{"compound": "RhPd2PtZn4", "space_group": "I4/mmm", "method": "r2SCAN meta-GGA", "cell volume per atom [Å^3/atom]": 14}
{"compound": "Pt3Al2", "space_group": "Pnma", "method": "DFT (PBE)", "B0 [GPa]": 190}
{"compound": "YZr2B3", "space_group": "Cmcm", "method": "r2SCAN meta-GGA", "ΔHf [eV atom⁻¹]": -0.7}
{"compound": "TlAgZn3Te5", "space_group": "P1", "method": "r2SCAN+rVV10", "mass per unit volume [g/cm³]": 6.24, "energy relative to competing phases [meV atom⁻¹]": 39, "atomization energy per atom [eV atom⁻¹]": 2.66}
{"compound": "Ba3SrCa2Mo2O12", "space_group": "P-4m2", "method": "r2SCAN meta-GGA", "ΔHf [eV atom⁻¹]": -2.9}
{"compound": "La3In", "space_group": "P63/mmc", "method": "r2SCAN meta-GGA", "remark": "the magnetic order is undecided", "magnetization M [μB per atom]": 0.2}
{"compound": "Cd2Mn5Fe2S10", "space_group": "C2", "method": "r2SCAN+rVV10", "magnetization M [μB per atom]": 0.0}
{"compound": "Li2GaAlS4", "space_group": "I-4", "method": "HSEsol", "theoretical bandgap energy [eV]": 4.4}
{"compound": "ScNp2O6", "space_group": "Immm", "method": "r2SCAN meta-GGA", "maximum local moment m_max [μB]": 2.38, "Js [T]": 0.53, "energy by which FM order is favored over the best competing order [meV per magnetic atom]": 4}
{"compound": "CsAlTe2", "space_group": "I4/mcm", "method": "r2SCAN meta-GGA", "cell volume per atom [Å^3/atom]": 38}
{"compound": "CaY3Mn4Si4", "space_group": "P4mm", "method": "r2SCAN meta-GGA", "ΔHf [eV atom⁻¹]": -0.6}
{"compound": "Ca2PoI2", "space_group": "R-3m", "method": "rev-vdW-DF2", "magnetization M [μB per atom]": 0.0}
{"compound": "Gd2H4Te", "space_group": "R-3m", "method": "r2SCAN meta-GGA", "theoretical Eg (direct) [eV]": 1.89}
{"compound": "ZnC2O4·2H2O", "space_group": "C2/c", "method": "r2SCAN+rVV10", "ΔHf [eV atom⁻¹]": -1.2}
{"compound": "LaAcNiO4", "space_group": "Cmc21", "method": "r2SCAN meta-GGA", "ΔHf [eV atom⁻¹]": -2.9}
{"compound": "LiAgGaF6", "space_group": "C2/c", "method": "r2SCAN meta-GGA", "cell volume per atom [Å^3/atom]": 12}
{"compound": "YScCu2Al", "space_group": "P42/mnm", "method": "r2SCAN meta-GGA", "magnetization M [μB per atom]": 0.0}
{"compound": "RbMnSb", "space_group": "P4/nmm", "method": "DFT (PBE)", "magnetization M [μB per atom]": 0.0}
{"compound": "CrTaO4 (chromium tantalate)", "space_group": "Cmmm", "method": "r2SCAN+U", "ΔHf [eV atom⁻¹]": -2.9}
{"compound": "MgMnF4", "space_group": "P2/c", "method": "r2SCAN+U+rVV10", "remark": "the magnetic order is undecided", "magnetization M [μB per atom]": 0.0}
{"compound": "CdFeMo2O8", "space_group": "I-4", "method": "r2SCAN meta-GGA", "theoretical Eg (direct) [eV]": 0.43}
{"compound": "BeMnSe2", "space_group": "I-42d", "method": "r2SCAN+rVV10", "max. AM spin splitting [eV]": 0.20, "energy of the lowest non-altermagnetic order relative to the lowest altermagnetic order [meV per magnetic atom]": 23.2}
{"compound": "TiRuO4", "space_group": "I41/a", "method": "r2SCAN+U", "cell volume per atom [Å^3/atom]": 11}
{"compound": "Sr2NiO3", "space_group": "Cmcm", "method": "r2SCAN meta-GGA", "maximum local moment m_max [μB]": 1.42, "Js [T]": 0.00, "energy by which FM order is favored over the best competing order [meV per magnetic atom]": -32}
{"compound": "K3CoO3Br", "space_group": "P63/m", "method": "r2SCAN+U", "ΔHf [eV atom⁻¹]": -1.5}
{"compound": "Cs2Pt (cesium platinide)", "space_group": "P42/mnm", "method": "DFT (PBE)", "magnetization M [μB per atom]": 0.0}
{"compound": "Ni3Sn4", "space_group": "C2/m", "method": "r2SCAN meta-GGA", "mass per unit volume [g/cm³]": 8.71, "energy relative to competing phases [meV atom⁻¹]": 7, "atomization energy per atom [eV atom⁻¹]": 4.03, "D(EF) [per eV per atom]": 0.39, "lab value": "density = 8.64 g/cm³"}
{"compound": "UPuCl8", "space_group": "I-4", "method": "r2SCAN+U", "theoretical Eg (direct) [eV]": 0.63}
{"compound": "EuMgAlO4", "space_group": "R3m", "method": "the Hubbard-I limit (on PBEsol, with multiplets scaled to measurement)", "energy to transfer an electron from the filled bands into the 4f shell [eV]": 3.6, "Hubbard-I lanthanide valency": 3}
{"compound": "KLa2FeO4", "space_group": "P-3m1", "method": "HSE06 hybrid DFT", "Eg (HSE06) [eV]": 1.05}
{"compound": "SrAuAs", "space_group": "P63/mmc", "method": "HSEsol", "ΔHf [eV atom⁻¹]": -1.0}
{"compound": "KAgO2", "space_group": "Cmcm", "method": "r2SCAN+rVV10", "ΔHf [eV atom⁻¹]": -0.8}